Calculated properties

DFT-r2SCAN gives the Nb₂Ti₇N₉ (100) surface (space group Fm3̄m, No. 225) a work function Φ of 2.95 eV.
DFT-r2SCAN predicts that Al₂Be₂CaN₄ (space group P3̄m1, No. 164) has an enthalpy of formation of -1.31 eV per atom.
r2SCAN+rVV10 gives InAlP2 (space group F-43m) a shear modulus G of 41 GPa and an E-modulus of 105 GPa.
DFT-r2SCAN predicts that TcMoW₂TaO₁₅ (space group P1̄, No. 2) has a net magnetization of 0.00 μ_B/atom.
r2SCANh predicts that ZnInAsTe (space group R3m) has an enthalpy of formation of -0.51 eV per atom.
DFT-r2SCAN predicts that ThSc₈Ca₃O₁₆ (space group P2₁, No. 4) (no spin) has a crystal density of 4.81 g/cm^3, an E_coh of 6.82 eV per atom and an electronic density of states at the Fermi level N(E_F) of 0.192 per eV per atom.
derived from HSE06, and from the study of a defect (r2SCAN, against HSE06's band edges, with one trapped carrier's self-interaction removed), and from the study of a defect (r2SCAN, against HSE06's band edges) gives interstitial H in La6MoO12 (space group R-3) a formation energy of H⁺ with the Fermi level at the H donor level of 0.58 eV.
r2SCAN+U+rVV10 gives Mn₉Co₄O₂₆ (space group P321, No. 150) a V/N of 10.7 Å³/atom.
DFT-r2SCAN gives the PdIr₃Si₂ (101) surface (space group P4̄m2, No. 115) a surface formation energy of 2.05 J m⁻².
r2SCAN+rVV10 predicts that Ga₇K₂Te (space group R3̄m, No. 166) has a crystal density of 4.06 g/cm^3, an E_hull (compound itself excluded from the hull) of 45 meV per atom, an E_coh of 2.87 eV per atom and an electronic density of states at the Fermi level N(E_F) of 0.21 per eV per atom.
DFT-r2SCAN predicts that NiNbB (space group Cmcm, No. 63) has a V/N of 11.1 Å³/atom. When it is measured, the volume is 11.41 Å³/atom (diffraction).
OFR2 predicts that Al₂₀Zn₇Mo₉ (space group C2/m, No. 12) has a crystal density of 5.90 g/cm^3 and an electronic density of states at the Fermi level N(E_F) of 0.19 per eV per atom.